Calculated properties

We ran mBJ on cristobalite-like boron phosphate (under biaxial strain of +1.6% in the (001) plane) (remark: doubtful) and found that its harmonic mean of the directional hole effective masses is 5.080 m_e.
We ran GGA-PBE on orthorhombic CeNi$_4$Si (Cmmm, orthorhombic) (under biaxial strain of +1.5% in the (001) plane) and found that its mean atomic volume is 14.1 Å3/atom.
When a two-dimensional crystal of ordered SbTa$_{0.5}$Nb$_{0.5}$S$_4$ (-1% equibiaxial in-plane strain) is calculated with PET-OMAD-S (machine-learned potential) (remark: without LO-TO splitting), the highest-frequency Γ mode without LO–TO splitting is 342 cm⁻¹.
We ran GGA-PBEsol on Ni4TiSnO8 (F-43m) (remark: not the ground state) and found that its ρ is 5.977 g/cc, its mean NN distance is 1.945 Å, its length of lattice vector a is 8.379 Å and its average distance from the Sn site to its 4 nearest neighbors is 1.983 Å.
When KRbCd2O3 (R-3m) is calculated with GGA-PBE, the ρ is 3.151 g/cc, the mean NN distance is 2.438 Å, the length of lattice vector a is 6.905 Å, the c-axis lattice parameter is 15.22 Å and the average distance from the Cd site to its 3 nearest neighbors is 2.090 Å.
When trigonal magnesium arsenide is calculated with r²SCAN, the lowest optical phonon frequency at Γ (imaginary shown as negative) is 112.8 cm⁻¹.
We ran DFT-LDA on trigonal ordered AlIn$_{0.5}$Ga$_{0.5}$O$_3$ (P$\bar{3}$m1, trigonal) (+2.25% [0001] uniaxial strain, lateral dimensions fixed) and found that its CBM effective mass is 0.29 m_e.
When Ge2STe (Pm) (-1.6% biaxial strain in the (001) plane) is calculated with DFT-LDA, the mean atomic volume is 22.8 Å3/atom.
When rutile titanium dioxide (under biaxial strain of -1% in the (001) plane) is calculated with PET-OMat-S+D3(BJ) (machine-learned potential), the mean atomic volume is 10.4 Å3/atom. In the lab, unstrained TiO2 (P42/mnm) shows a volume of 10.41 Å³/atom (diffraction).
We ran mBJ on orthorhombic ordered Sn$_{0.5}$Si$_{0.5}$O$_2$ (Pmn2$_1$, orthorhombic) and found that its computed smallest direct gap is 3.481 eV.
We ran PBE0@PBE on a two-dimensional crystal of ordered InTe$_{0.5}$Se$_{0.375}$S$_{0.125}$ (+1.5% equibiaxial in-plane strain) (remark: doubtful) and found that its EA is 3.72 eV.
When trigonal LaYSc$_2$O$_6$ (P$\bar{3}$m1, trigonal) is calculated with DFT-LDA, the computed bandgap is 3.19 eV.
We ran revPBE on tetragonal HfSe$_2$ (hafnium diselenide) (P4$_2$/nmc, tetragonal) (pressurized to 2 GPa) and found that its mean atomic volume is 23.7 Å3/atom.
We ran SCAN on tetragonal Ba$_2$TiNbO$_6$ (P4/mmm, tetragonal) and found that its mean atomic volume is 13.3 Å3/atom.
When Rb2Pd3CrO6 (R-3m) is calculated with PBE+U, the mean atomic volume is 17.7 Å3/atom.
We ran rev-vdW-DF2 on orthorhombic Sn$_2$FeNbO$_6$ (Pmm2, orthorhombic) (-1.6% uniaxial strain parallel to [010]) and found that its mean atomic volume is 13.8 Å3/atom.
We ran PET-OMAD-S (machine-learned potential) on paraelectric lithium niobate (under biaxial strain of +1.5% in the (0001) plane) and found that its mean atomic volume is 10.8 Å3/atom. As measured, unstrained LiNbO3 (R-3c) has a volume of 10.29 Å³/atom (diffraction).
When tetragonal ZnO (zinc oxide) (P4$_2$/mnm, tetragonal) is calculated with HSE06@PBE, the computed smallest direct gap is 2.634 eV. In experiments on ZnO (P63mc), the band gap is 3.2 eV (bulk).
When a sheet of GeSnI4 (+0.75% biaxial strain in its plane) is calculated with HSE06+D3(BJ), the EA is 3.87 eV.
We ran LAK on monoclinic PdPt$_2$NiSi$_4$ (Pm, monoclinic) (pressurized to 8 GPa) and found that its D(E) averaged from about 0.2 eV below to about 0.2 eV above E$_F$ is 0.243 states/eV per atom.
When α-cristobalite silica is calculated with BKS (force field), the lowest optical phonon frequency at Γ (imaginary shown as negative) is 103.6 cm⁻¹.
We ran SevenNet-0+D3(BJ) (machine-learned potential) on monoclinic B$_2$NP (Cm, monoclinic) (-2.4% uniaxial strain parallel to [001]) and found that its elastic strain energy is 4.324 meV/atom and its tension-positive uniaxial stress is -5.941 GPa.
When CoMg (P-6m2) is calculated with GGA-PBEsol, the mean atomic volume is 13.9 Å3/atom. As measured, CoMg (Fd-3m) has a volume of 15.57 Å³/atom (diffraction).
When Mn2SeTe (P2/m) (+3% uniaxial strain along [001], other dimensions held) is calculated with PET-OMat-S (machine-learned potential), the elastic strain energy is 4.938 meV/atom and the tension-positive uniaxial stress is 2.244 GPa.